Cd3 La3 Rh1 Sn2 [P-62m, no. 189] | mBEEF | average DOS within approximately ±0.2 eV of the Fermi level: 0.455 states/eV per atom
As1 C2 Mn4 Ni1 [P-6m2, no. 187], (11-20) in-plane biaxial strain of +0.8% | HSE06 hybrid DFT | average DOS within approximately ±0.2 eV of the Fermi level: 0.382 states/eV per atom | spin polarization ratio near the Fermi energy: -19.02 % | largest local spin magnetic moment μ_spin: 2.846 Bohr magnetons
TiTcNiAl [F-43m] | r2SCAN meta-GGA | average DOS within approximately ±0.2 eV of the Fermi level: 0.117 states/eV per atom | Voigt–Reuss–Hill shear modulus: 108.1 GPa | VRH Young's modulus: 274.0 GPa | elastic stiffness constant C11: 345.5 GPa | elastic stiffness constant C12: 121.4 GPa | elastic stiffness constant C44: 105.5 GPa
C1 Na4 S1 Sr1 [P-6m2, no. 187] | SCAN | average DOS within approximately ±0.2 eV of the Fermi level: 0.195 states/eV per atom
Co1 Cu2 O2 Pb2 S2 [I4/mmm, no. 139] | DFT (PBEsol) | average DOS within approximately ±0.2 eV of the Fermi level: 0.511 states/eV per atom | spin polarization ratio near the Fermi energy: -57.83 % | largest local spin magnetic moment μ_spin: 1.596 Bohr magnetons
ScHfIn [P4/nmm] | DFT (PBEsol) | average DOS within approximately ±0.2 eV of the Fermi level: 0.833 states/eV per atom
Mg2 O3 Pd1 [Immm, no. 71] | mBEEF | average DOS within approximately ±0.2 eV of the Fermi level: 0.577 states/eV per atom
Ag2 Co4 Ti1 W1 [P-4m2, no. 115] | DFT-LDA | average DOS within approximately ±0.2 eV of the Fermi level: 0.408 states/eV per atom
Cd3 Ge1 O1 [Pm-3m, no. 221] | rMGGAC | average DOS within approximately ±0.2 eV of the Fermi level: 0.274 states/eV per atom
Al5 Cu3 Pt2 [P4/mmm, no. 123], +3.6% [110] uniaxial strain, lateral dimensions fixed | DFT (PBEsol) | average DOS within approximately ±0.2 eV of the Fermi level: 0.286 states/eV per atom | strain-induced change in total energy: 9.124 meV/atom | longitudinal stress in uniaxial tension (+) or compression (−): 6.073 GPa
Ag1 Mo4 Ru5 [C2/m, no. 12] | DFT (PBEsol) | average DOS within approximately ±0.2 eV of the Fermi level: 0.746 states/eV per atom | Voigt–Reuss–Hill shear modulus: 132.4 GPa | VRH Young's modulus: 342.6 GPa | ν_VRH: 0.294 | polycrystalline longitudinal sound velocity: 6.283 km/s | vt (polycrystal): 3.394 km/s
Ce1 Ir1 Sn3 [I4mm, no. 107], keeping the CeIrGe3 lattice | HSE06 hybrid DFT | average DOS within approximately ±0.2 eV of the Fermi level: 0.231 states/eV per atom | spin polarization ratio near the Fermi energy: -1.67 % | largest local spin magnetic moment μ_spin: 0.987 Bohr magnetons
Fe3 Ge1 [Pm-3n, no. 223] | mBEEF | average DOS within approximately ±0.2 eV of the Fermi level: 0.401 states/eV per atom | spin polarization ratio near the Fermi energy: -27.17 % | largest local spin magnetic moment μ_spin: 2.695 Bohr magnetons [experiment: Fe3 Ge1 (Pm-3m): ordered moment 2.2 μB (for Fe, by magnetisation measurements)]
Au3 Ni4 [I4/mmm, no. 139] | HSE06 hybrid DFT | average DOS within approximately ±0.2 eV of the Fermi level: 0.271 states/eV per atom | spin polarization ratio near the Fermi energy: -20.76 % | largest local spin magnetic moment μ_spin: 0.835 Bohr magnetons
Fe1 Ni1 Pt2 [P4/mmm, no. 123], (001) in-plane biaxial strain of -1.5% | DFT (PBEsol) | average DOS within approximately ±0.2 eV of the Fermi level: 0.925 states/eV per atom | average band velocity magnitude at EF: 3.155 10⁵ m/s | spin polarization ratio near the Fermi energy: -54.43 % | largest local spin magnetic moment μ_spin: 3.135 Bohr magnetons | strain-induced change in total energy: 6.923 meV/atom | half-trace of the in-plane stress tensor (compression negative): -5.576 GPa
Nb1 Zn4 [R-3m, no. 166], keeping the NbAu4 lattice | r2SCAN meta-GGA | average DOS within approximately ±0.2 eV of the Fermi level: 0.592 states/eV per atom
Au1 Nb1 Pd2 [R-3m, no. 166] | DFT (PBEsol) | average DOS within approximately ±0.2 eV of the Fermi level: 0.729 states/eV per atom | average band velocity magnitude at EF: 5.349 10⁵ m/s | Voigt–Reuss–Hill shear modulus: 50.96 GPa | VRH Young's modulus: 140.2 GPa | elastic stiffness constant C11: 258.9 GPa | elastic stiffness constant C12: 169.6 GPa
Hf1 S2 Te2 W1 [P3m1, no. 156] | vdW-DF | average DOS within approximately ±0.2 eV of the Fermi level: 0.246 states/eV per atom
Heusler TiCo2Al [Fm-3m], +3% uniaxial strain along [001], other dimensions held | WC | average DOS within approximately ±0.2 eV of the Fermi level: 0.480 states/eV per atom | average band velocity magnitude at EF: 2.886 10⁵ m/s | spin polarization ratio near the Fermi energy: 66.67 % | largest local spin magnetic moment μ_spin: 0.593 Bohr magnetons [experiment: unstrained TiCo2Al (Fm-3m): ordered moment 0.35 μB (for Co)]
C1 Si1 Ti1 W1 [R3m, no. 160], (0001) in-plane biaxial strain of -2.4% | MGGAC | average DOS within approximately ±0.2 eV of the Fermi level: 0.763 states/eV per atom | average band velocity magnitude at EF: 3.938 10⁵ m/s
Ge2 Pd2 Y1 [P4/nmm, no. 129] | r2SCAN+rVV10 | average DOS within approximately ±0.2 eV of the Fermi level: 0.465 states/eV per atom
Al1 Ni1 [C2/m, no. 12] | DFT (PBEsol) | average DOS within approximately ±0.2 eV of the Fermi level: 0.398 states/eV per atom
Ni1 Pd1 Pt2 Sc4 [R-3m, no. 166] | MVS | average DOS within approximately ±0.2 eV of the Fermi level: 0.637 states/eV per atom
Ag3 Sn2 [C2/m, no. 12] | HSE12s | average DOS within approximately ±0.2 eV of the Fermi level: 0.332 states/eV per atom
O1 Pb1 Zr3 [Cmcm, no. 63] | AM05 | average DOS within approximately ±0.2 eV of the Fermi level: 0.744 states/eV per atom
Mo2 Nb3 Ru5 [P4/mmm, no. 123] | DFT (PBEsol) | average DOS within approximately ±0.2 eV of the Fermi level: 1.129 states/eV per atom
As1 Ga2 In2 Sb3 [R-3m, no. 166] | r2SCAN+D3(BJ)-ATM (remark: doubtful) | average DOS within approximately ±0.2 eV of the Fermi level: 0.537 states/eV per atom
Ni2Se3 [R-3] | r2SCAN+rVV10 | average DOS within approximately ±0.2 eV of the Fermi level: 0.568 states/eV per atom
Co2GaGe [Fm-3m], +1.5% uniaxial strain along [111] | SCAN | average DOS within approximately ±0.2 eV of the Fermi level: 0.323 states/eV per atom | average band velocity magnitude at EF: 6.196 10⁵ m/s | spin polarization ratio near the Fermi energy: 21.87 % | largest local spin magnetic moment μ_spin: 0.826 Bohr magnetons | strain-induced change in total energy: 0.711 meV/atom | longitudinal stress in uniaxial tension (+) or compression (−): 1.588 GPa
TaW6Co [P4/mmm] | r2SCAN meta-GGA | average DOS within approximately ±0.2 eV of the Fermi level: 0.492 states/eV per atom | spin polarization ratio near the Fermi energy: 9.90 % | largest local spin magnetic moment μ_spin: 1.792 Bohr magnetons
Al1 Ir1 Mg1 Rh1 [F-43m, no. 216], (001) in-plane biaxial strain of +2% | DFT (PBEsol) | average DOS within approximately ±0.2 eV of the Fermi level: 0.277 states/eV per atom | average band velocity magnitude at EF: 8.929 10⁵ m/s | strain-induced change in total energy: 11.32 meV/atom | half-trace of the in-plane stress tensor (compression negative): 6.536 GPa
Co4 Ti5 W1 [P4/mmm, no. 123], under 4 GPa | r2SCAN+SOC | average DOS within approximately ±0.2 eV of the Fermi level: 0.969 states/eV per atom